Compound  Space group  Case  Functional  Remark  Result  measured
TiNbGe2Si2  C2  -  r2SCAN meta-GGA  -  bulk resistivity at room temperature 14.6 μΩ·cm  -
AgCN  P6mm  -  HSE06+D3(BJ)  -  calculated Eg^dir 3.442 eV; directionally averaged hole effective mass (harmonic mean) 1.163 m₀  -
HfZrSnC  P-6m2  -  PET-OMAD-S (machine-learned potential)  without LO-TO splitting  highest phonon wavenumber at q = 0 (without LO–TO splitting) 584 cm⁻¹  -
chalcostibite CuSbS2  Pnma  -0.8% biaxial strain in the (001) plane  r2SCAN meta-GGA  without LO-TO splitting  highest phonon wavenumber at q = 0 (without LO–TO splitting) 345 cm⁻¹  CuSbS2 (chalcostibite, Pnma): highest zone-centre phonon = 335 cm⁻¹ (film, Raman)